Computed values

Compound	Space group	Case	measured	Functional	Remark	Result
Li2CdGeS3Se	Cm	-	-	PBEsol	-	shear modulus (Hill average) 16.82 GPa; Young's modulus (Hill average) 44.49 GPa; Poisson's ratio (Hill average) 0.323; longitudinal speed of sound in a polycrystal 4.219 km/s; transverse speed of sound in a polycrystal 2.158 km/s
AlHfNiPd	F-43m	-	-	LDA	-	energy of formation -0.7 eV/atom
Be2Hg5Te7	R-3m	-	-	PBEsol	-	calculated band gap 0.0 eV
CuIrLa	Imma	-	-	HSE06	-	lowest optical phonon at the zone centre (negative if imaginary) 65.40 cm⁻¹
Fe13Ni	Amm2	+0.75% (100) biaxial strain	-	PET-OMat-S (machine-learned potential)	-	volume 10 Å³/atom
rhombohedral S	R-3	-2.25% biaxial strain in the (11-20) plane	-	DD-r²SCANH	-	calculated smallest direct gap 4.022 eV; median energy of the optical transitions 8.029 eV
Al7P2As3Bi2	R3m	-	-	AM05	doubtful: it includes the strain energy of another functional's geometry	energy of formation -0.2 eV/atom
AlIn6Sb7	R3m	+2% uniaxial strain parallel to [0001]	-	r2SCAN	-	energy relative to the unstrained cell 3.182 meV/atom; uniaxial stress, positive in tension 1.501 GPa
MgP2O6	P-31m	-	-	r2SCAN	-	elastic constant C13 55.69 GPa; elastic constant C33 252.4 GPa; elastic constant C44 77.70 GPa; Poisson's ratio (Hill average) 0.229; longitudinal speed of sound in a polycrystal 9.553 km/s; transverse speed of sound in a polycrystal 5.661 km/s
Fe4RuTi5	P4/mmm	-	-	SevenNet-0 (machine-learned potential)	-	bulk modulus 179 GPa
RhW	Pmma	-	-	HSEsol	-	density of states within about 0.4 eV of the Fermi level 0.410 states/eV per atom
C4Cl4S3	P-1	at a pressure of 3 GPa	C4Cl4S3 (P-1) at ambient pressure: volume 21.18 Å³/atom (180 K, diffraction)	rVV10	-	volume 18 Å³/atom